DFT results

hybrid DFT (HSE06) run on Ag2K2S4Th (C2/m, No. 12) finished: theoretical band gap = 2.45 eV
hybrid DFT (HSE06) run on SSe2Y2 (Immm, No. 71) finished: theoretical band gap = 1.94 eV
hybrid DFT (HSE06) run on Au4BiSbSn2 (I4/mmm, No. 139) finished: theoretical band gap = 0.00 eV
hybrid DFT (HSE06) run on O6SnV2 (C2/c, No. 15), lattice parameters set to SnNb2O6 values finished: theoretical band gap = 1.76 eV
hybrid DFT (HSE06) run on BaCdOS (P63mc) finished: theoretical band gap = 3.04 eV
B3PW91 run on ordered Hg0.6Zn0.4Te (I-4m2, No. 119) finished: theoretical band gap = 0.90 eV
HISS+SOC run on MgTlInZnF6 (F-43m) finished: theoretical band gap = 4.11 eV
hybrid DFT (HSE06) run on LiLuTe2 (P3m1) finished: theoretical band gap = 2.09 eV
HSE06+D3 run on CdCl2-type nickel(IV) oxide finished: theoretical band gap = 2.67 eV
HSEsol+SOC run on CuIrTa (Cmcm, No. 63) finished: theoretical band gap = 0.00 eV
hybrid DFT (HSE06) run on AlBNSb (Pmm2) finished: theoretical band gap = 0.00 eV
DFT (r2SCAN) run on Pb3Hg3Se5Te (P3m1) finished: theoretical band gap = 0.00 eV
hybrid DFT (HSE06) run on Cl5Cs2OTa (I4mm, No. 107) finished: theoretical band gap = 4.07 eV
DD-r2SCANH run on Ga2Al3P3Bi2 (Imm2) finished: theoretical band gap = 0.94 eV
hybrid DFT (HSE06) run on Cu3Ga2Zn (P4/mmm, No. 123), lattice parameters set to Ir3ZnGa2 values finished: theoretical band gap = 0.00 eV
RS-DDH run on ordered ZnGeP0.5As1.5 (C2, No. 5) finished: theoretical band gap = 1.05 eV
optB86b-vdW run on In4AlPSb4 (R3m) finished: theoretical band gap = 0.00 eV
GW (G0W0 from HSE06) run on manganese(II) orthovanadate (P-1, No. 2) finished: theoretical band gap = 3.02 eV
OFR2 run on CMgScY2 (P4/mmm, No. 123) finished: theoretical band gap = 0.00 eV
TPSS run on thorium nitride fluoride (R-3m, No. 166), (0001) plane strained biaxially by +0.75% finished: theoretical band gap = 2.29 eV; vs observed: unstrained ThNF (R-3m): band gap = 3.0 eV (approximate experimental value)
optB88-vdW run on double perovskite Ba2O6SbY finished: theoretical band gap = 3.74 eV
r2SCAN+SOC run on Ag8ScTa (P4/m, No. 83) finished: theoretical band gap = 0.00 eV
DFT-PBEsol run on ordered Ga0.2Al0.8As0.8P0.2 (I-4m2, No. 119) finished: theoretical band gap = 1.26 eV
DFT (r2SCAN) run on LiNi2P2 (I4/mmm, No. 139), (001) plane strained biaxially by +1.5% finished: theoretical band gap = 0.00 eV
r2SCAN0 run on CuAlTe2 (I-42d), +3% biaxial strain in the (100) plane, other dimensions held finished: theoretical band gap = 2.90 eV; vs observed: unstrained CuAlTe2 (chalcopyrite, I-42d): band gap = 2.06 eV (300 K)
HISS+SOC run on BaMgSn2Te4 (P2/m, No. 10) finished: theoretical band gap = 0.41 eV
PBEsol+D3 run on Ag2CdS4Si (Pmn2_1, No. 31), (010) plane strained biaxially by -0.8% finished: theoretical band gap = 1.28 eV; vs observed: unstrained Ag2CdS4Si (Pmn21): band gap = 2.56 eV (powder, diffuse reflectance)
TASK run on ordered Rb0.5Li0.5TaO3 (Pmm2, No. 25) finished: theoretical band gap = 3.21 eV
hybrid DFT (HSE06) run on SrAgO2 (P4/mmm), -0.8% uniaxial strain along [001] finished: theoretical band gap = 0.00 eV
DFT-PBEsol run on LiSSbSe (Pm, No. 6), strained +1.5% in shear between [001] and [010] (remark: doubtful: the gap is so narrow that the bands may be crossed or inverted) finished: theoretical band gap = 0.07 eV
DD-RSH-CAM run on caesium bifluoride (R-3m, No. 166) finished: theoretical band gap = 12.70 eV
HSE03 run on NbO (Pm-3m), at 7.5 GPa finished: theoretical band gap = 0.00 eV; vs observed: NbO (Pm-3m) at ambient pressure: band gap = 0 eV (a metal, no gap)